Calculated properties

ThN2H2 (space group Pnma), (001) surface / r²SCAN+rVV10 / γ_surf 0.84 J m-2
SmCdSn (space group P63/mmc) / r²SCAN / density ρ 7.98 g/cm^3 / formation energy with respect to competing phases -18 meV atom⁻¹ / density of states at the Fermi level 0.18 per eV per atom
tetragonal indium monotelluride / r²SCAN+rVV10 / mean atomic volume 32.0 Å^3/atom; vs lab value: InTe (Fm-3m): volume 29.22 Å³/atom (diffraction)
K₂Cu₅Te₅ (space group Cmcm, no. 63), element: Cu, temperature: 600, vacancies: 0 / PET-MAD corrected by r²SCAN+rVV10, by classical dynamics / activation energy of copper self-diffusion in the defect-free crystal from molecular dynamics with a DFT-corrected interatomic potential 1.04 eV
Ga₃Al₂Ge₃Te₄ (space group Pmn2₁, no. 31) / r²SCAN+rVV10 / net magnetization 0.00 μ_B/atom
Y2Rh3Ge (space group R-3m) / r²SCAN / calculated Eg 0.00 eV
LiGaTiS4 (space group I-4) / r²SCAN / E_form -1.20 eV/atom
AlGaN:Si (Al content 90%, Si concentration 10^19 cm⁻³, T_growth = 715 °C, Δμ(N) = −1.1 eV) / our DFT code (r²SCAN, Freysoldt) / log10 of the free electron concentration in cm⁻³ 14.80 / supersaturation of the n-type dopant 0.483 eV
ordered spinel NiMn₃O₈ / r²SCAN+U / mean atomic volume 10.7 Å^3/atom
BaInGeH (space group P3m1, no. 156) / r²SCAN+rVV10 / density ρ 5.76 g/cm^3 / formation energy with respect to competing phases -34 meV atom⁻¹ / E_coh per atom 3.41 eV/atom
BaCd2TeO6 (space group R3) / HSE06 / calculated Eg 2.56 eV
Sc3SnB (space group Pm-3m), (310) surface / r²SCAN+rVV10 / γ_surf 1.88 J m-2
ScCo2B2C (space group I4/mmm) / r²SCAN / maximum local magnetic moment 0.91 μ_B / saturation magnetisation μ_0M_s 0.00 T / magnitude of the spin polarization at the Fermi level 0.0 % / energy advantage of parallel spin alignment over the best alternative arrangement -28 meV per magnetic atom
cation-initiated MgZnCd₂Se₄ on GaInAs₂ under +0.9% strain / VASP (LAK) (remark: positive if it keeps its carrier in the second material) / VBO 1.46 eV
SrPd5 (space group P6/mmm), interstitial H / r²SCAN / binding energy of an extra hydrogen atom to the host lattice 0.23 eV / relaxation volume of one H interstitial 4.2 Å^3 / difference in total cell magnetic moment (with minus without one interstitial H atom) 0.00 μ_B
NpBi2 (space group P21/m) / r²SCAN / E_form -0.51 eV/atom